HISS gives cubic BAs (uniaxial strain ∥ [001]: -1.5%) a computed direct band gap of 4.387 eV, a strain energy of 2.730 meV atom⁻¹ and a σ (uniaxial, tension positive) of -4.329 GPa. Experimentally, unstrained BAs (zinc blende, F-43m) has a smallest direct gap of 4.12 eV (300 K, spectroscopic ellipsometry).
r²SCAN0 predicts that monoclinic BiPS₂I₂ (space group #6) (using the BiPSe₂I₂ cell parameters) has a computed electronic band gap of 2.13 eV.
OFR2 predicts that orthorhombic PtTa (space group #51) (uniaxial strain ∥ [001]: +2%) has a volume per atom of 16.2 Å3/atom.
r2SCAN predicts that Ti2SiGe (space group P2/m) has a density of states within about 0.2 eV of the Fermi energy of 0.524 states/eV per atom and a Fermi velocity averaged over the Fermi surface of 3.632 10⁵ m/s.